kesterite Cu2Se4SnZn (space group I-4), +1% biaxial strain parallel to (001)
functional: PBEsol
lowest zone-center optical phonon frequency (negative if imaginary): 58.88 cm-1
average lattice thermal conductivity at 300 K: 7.121 W/(m·K)
300 K lattice thermal conductivity (LTC) transverse to the c axis: 7.181 W/(m·K)
lattice thermal conductivity parallel to c (300 K): 7.002 W/(m·K)
isotopically pure lattice thermal conductivity κ_pure at 300 K, averaged over x, y and z: 7.214 W/(m·K)
measured: Cu2Se4SnZn (I-4): thermal conductivity = 3.75 W/(m K) (at slightly above 300 K, on a pressed powder); unstrained Cu2Se4SnZn (I-4): thermal conductivity = 3.2 W/(m K)

Au3Pt (space group Pmmm)
functional: HSE06
calculated band gap: 0.00 eV